Computed values

tetragonal Sn₄SSe₂Te [P4/mmm] was studied in PET-MAD-S 1.6 (machine-learned potential), where its formation enthalpy equals -0.36 eV atom⁻¹.
TaAl [Pm-3m] was studied in HSE06, where its calculated band gap equals 0.00 eV. In the lab, TaAl (phase not stated) shows a band gap of 0 eV (metallic, no gap).
Within r2SCAN, cubic GaNi₂Al [Fm-3m] is found to have a N(E) within ~0.2 eV of E_F of 0.411 states/eV per atom, a mean carrier speed at the Fermi energy of 7.366 10⁵ m/s, a Hill-averaged shear modulus G_H of 64.62 GPa, an aggregate Young's modulus Y (VRH) of 172.8 GPa, an elastic constant C11 of 209.5 GPa and an elastic constant C12 of 159.8 GPa.
Zr6CuSn [Pm-3] was studied in r2SCAN, where its formation enthalpy equals -0.20 eV atom⁻¹.
Within r2SCAN, trigonal Ti₆O [P-31c] ((0001) in-plane biaxial strain of +2%, no out-of-plane cell relaxation) is found to have a ⟨d_NN⟩ of 2.110 Å, a shortest O–neighbor distance in the first coordination shell of 2.110 Å and a first-shell O bond distance (max.) of 2.110 Å.
rhombohedral Sr₂TiPbO₆ [R-3] was studied in QSGW, where its calculated min. direct gap equals 4.546 eV.
Within HSE06, monoclinic Ba₂BiSbO₂Te₃ [Cm] is found to have a calculated band gap of 1.40 eV.
monoclinic C₆H₄BCl₃N₂Te [C2/m] was studied in HSE06+D3(BJ), where its calculated band gap equals 1.92 eV.
Within mBEEF, tetragonal Ca₃ScPt₄ [P4/mmm] (remark: doubtful) is found to have a N(E) within ~0.2 eV of E_F of 0.467 states/eV per atom.
Within SevenNet-0 (machine-learned potential), orthorhombic Zn₅MnPt₆ [Immm] (remark: not the ground state; without LO-TO splitting) is found to have a top zone-centre optical mode of 213 cm^-1.
FeGe2C6P6 [P-3] (on the lattice of FePb2C6P6) was studied in rVV10, where its elastic constant C33 equals 10.60 GPa, its elastic constant C44 equals 9.74 GPa and its Poisson's ratio ν_H in the Hill approximation equals 0.152.
Within PBEsol, Y2ScGaN4 [Cmmm] (on the lattice of Y2ScInN4) is found to have a ⟨d_NN⟩ of 2.269 Å and an average distance from the Ga site to its 6 nearest neighbors of 2.373 Å.
Within r2SCAN, monoclinic MoWGe₂Si₂ [C2/m] (2.5 GPa) is found to have a V/N of 14.1 Å3/atom.
NiPbF6 [R-3] was studied in r2SCAN, where its V/N equals 13.3 Å3/atom. In the lab, it shows a volume of 13.71 Å³/atom (diffraction).
triclinic PdPtSe₂O₆ [P-1] (-3% uniaxial strain parallel to [001]) was studied in r2SCAN+rVV10, where its lattice parameter a equals 3.939 Å, its b-axis length equals 5.968 Å, its c lattice constant equals 6.432 Å, its theoretical density equals 6.127 g cm⁻³, its ⟨d_NN⟩ equals 1.788 Å and its shortest Pd–neighbor distance in the first coordination shell equals 2.020 Å.
orthorhombic VAu₂ [Cmcm] was studied in PBEsol, where its largest local magnetic moment (spin contribution) equals 1.859 Bohr magnetons.
Within PBEsol, monoclinic Ca₃Zn₂CdS₃Se₃ [Cm] is found to have a harmonic average of the effective mass of holes over crystal directions of 0.454 m_e.
Within PBEsol, orthorhombic WHf₃O₈ [Immm] is found to have a N(E) within ~0.4 eV of E_F of 0.494 states/eV per atom.
Within PBEsol, tetragonal Na₂ZnSnS₄ [I-42m] is found to have a harmonic average of the effective mass of holes over crystal directions of 1.550 m_e and a median optical transition energy E_med of 5.719 eV.
Within PBEsol+DMFT, HfNbS4 [P-3m1] (on the lattice of HfNbSe4) is found to have a calculated band gap of 0.00 eV.
Within r2SCAN, tetragonal Mn₆GaGe [P4/mmm] (remark: not the ground state; doubtful: it relaxed to a cell whose proportions differ from the given one's by over 8%) is found to have a N(E) within ~0.2 eV of E_F of 0.698 states/eV per atom, a spin polarisation in the vicinity of the Fermi level of -64.01 %, a largest local magnetic moment (spin contribution) of 3.420 Bohr magnetons and a μ_orb of the most magnetic element of 0.000 Bohr magnetons.
Within PET-OMat-S (machine-learned potential), MgCd3SSe3 [P3m1] is found to have a V/N of 28.2 Å3/atom.
Within HSEsol, tetragonal CdHfN₂ [I4₁/amd] is found to have a calculated band gap of 1.53 eV.
Within r2SCAN, monoclinic Al₂Ga₃N₃As₂ [C2] (+3% (001) biaxial strain) is found to have a V/N of 15.2 Å3/atom.